Crystal; Symmetry; Case; experimental value; Functional; Computed smallest direct gap [eV]
Cu2SiSeTe2; Cmc2_1; (010)-oriented surface, film 3.5 angstroms in thickness; -; HSE06; 2.153
CsTlZn2Sb2; P-3m1; (11-20)-oriented surface, film 9.0 angstroms in thickness; -; HSE06; 1.183
ordered BaSe0.5Te0.5; Pmmn; (001)-oriented surface, film 9.6 angstroms in thickness; -; HSE06; 2.447
La2PtSe; P6_3/mmc; (11-20)-oriented surface, film 4.1 angstroms in thickness; -; HSE06; 0.368
Rb2NiSb2; -; (100)-cut slab, around 7 Å in thickness, indices relative to the ordered structure's axes; -; HLE16; 0.891
Ag2CdGeSeTe3; Cm; (010) surface, 8.8 Å film; -; r2SCAN; 1.004
monoclinic Sr2ScSbO6; -; -; -; WC; 3.765
NaBeP; P4/nmm; (100) surface, 9.4 Å film; -; vdW-DF3-opt1; 1.132
TiSi3C4; Cm; (010)-oriented surface, film 6.3 angstroms in thickness; -; r2SCAN+D3(BJ)-ATM; 1.488
ordered Mg0.2Cd0.8Se; Cm; (010)-oriented surface, film 4.3 angstroms in thickness; -; HSE12s; 3.003
chalcopyrite GaAlAs2; I-42d; (110) surface, 14.0 Å film; -; WC; 1.244
BeZnTe2; P3m1; -; -; r2SCAN+rVV10; 2.348
CaAgSb; Pnma; (010)-oriented surface, film 6.8 angstroms in thickness; -; LDA; 0.330
Ga5NPAs3; Cm; -; -; HSEsol; 0.549
BaWN3; C2/m; (010)-oriented surface, film 7.7 angstroms in thickness; -; HSE06; 1.860
tetragonal yttrium niobate; I4_1/a; (001)-oriented surface, film 10.9 angstroms in thickness; bulk YNbO4 (C2/c): band gap 4.4 eV (transmittance); HSE06; 5.549